Simulation summary

YScO₃ (space group #155) | PET-OMat-S (machine-learned potential) | volume: 13.3 Å³ per atom
BaZn2As2 (space group P4/mmm) | rev-vdW-DF2 | volume: 23.1 Å³ per atom [measured: BaZn2As2 (Pnma): volume 23.19 Å³/atom (diffraction)]
SrLu₂S₂H₄ (space group #139), uniaxial [100] strain of +0.5% | hybrid DFT (HSE06) | volume: 14.7 Å³ per atom
La₅Si₂O₁₂ (space group #12) | DFT (r2SCAN) | volume: 14.3 Å³ per atom